Calculated properties

r2SCAN meta-GGA gives YRh2Si2 (space group I4/mmm) a cell length a of 4.043 Å, a unit-cell edge length c of 9.948 Å, a density of 7.167 g/cc, an average nearest-neighbor distance of 2.531 Å and a minimum nearest-neighbour distance of 2.387 Å. In the lab, YRh2Si2 (I4/mmm) shows a = 4.018, c = 9.897 Å (powder, X-ray diffraction). PET-OMAD-S+D3(BJ) (machine-learned potential) predicts that neutral interstitial indium in Ga3InSe3S (space group P3m1, trigonal) (vs. pure elements, 32 atoms/cell) has a defect formation enthalpy ΔHf of 1.71 eV. vdW-DF-cx predicts that a sheet of SnPbO2 (space group Pmma, orthorhombic) (2-layer stack) has an ionization energy of 4.01 eV. r2SCAN meta-GGA gives the (100) surface of TlSe-type TlInS2 (space group I4/mcm) (7.7 Å film) an average nearest-neighbor distance of 2.676 Å, a slab thickness between the outermost nuclei of 6.525 Å and a minimum nearest-neighbour distance of 2.462 Å. r²SCAN+rVV10 predicts that the (110) surface of Heusler ZrCo2Sn (space group Fm-3m) (6.6 Å film) has a total magnetic moment per atom of 0.36 μB/atom. r2SCAN meta-GGA predicts that Os2Hf Laves phase (10-10) (9.0 Å thick film) has a work function Φ of 4.17 eV. HSE03 predicts that the (11-20) surface of CdZnS2 (space group R3m) (8.0 Å film) has a calculated minimum vertical band gap of 2.800 eV. rigid-ion Morse (force field) predicts that SnGeO4 (100) (space group P-42_1m, tetragonal) (9.2 Å thick film) has a γ_surf of 2.04 J/m². PET-OMAD-S+D3(BJ) (machine-learned potential) predicts that α-quartz GeO2 (0001) (5.7 Å thick film) has a γ_surf of 1.93 J/m². DFT (PBEsol) gives the (100) surface of Au3In (space group Pmmn) (9.4 Å film) a γ_surf of 0.85 J/m². MACE-MPA-0 (machine-learned potential) gives Sn3Zn4GeO12 (space group Cm, monoclinic) a V/N of 17.2 Å³/atom. DFT (PBEsol) gives GaCrO3 (space group R32, rhombohedral) a calculated maximum bandgap in the neighbourhood of the Fermi energy of 1.668 eV and a calculated gap between the highest occupied and lowest unoccupied levels of 1.668 eV. r2SCAN meta-GGA predicts that a sheet of P has a cell length a of 3.267 Å and a vertical distance between the top and bottom atoms of 1.216 Å. DFT (PBEsol) predicts that NiPdGeSi (010) (space group Pmc2_1, orthorhombic) (17.7 Å thick film) has a work function Φ of 4.33 eV. MACE-MPA-0 (machine-learned potential) predicts that GaAlIn2O6 (space group R3, rhombohedral) has a polycrystalline shear modulus in the Voigt-Reuss-Hill approximation of 79.49 GPa, an isotropic Young's modulus in the Voigt–Reuss–Hill (VRH) scheme of 207.9 GPa, a maximum zone-centre vibrational frequency of the computational cell of 628.9 cm^-1, an alloy formation enthalpy from the R32 parent compounds InAlO3 and InGaO3 of -1.652 meV per atom, a Poisson's ratio νH in the Hill approximation of 0.307 and a longitudinal acoustic velocity (polycrystalline average) of 6.752 km s⁻¹. DFT (PBE) gives the (10-10) surface of wurtzite GaN (space group P63mc) (8.3 Å film) an electron affinity (EA) of 3.96 eV. In experiments on it, the electron affinity is 4.06 eV ((10-10) face, scanning tunnelling spectroscopy in vacuum).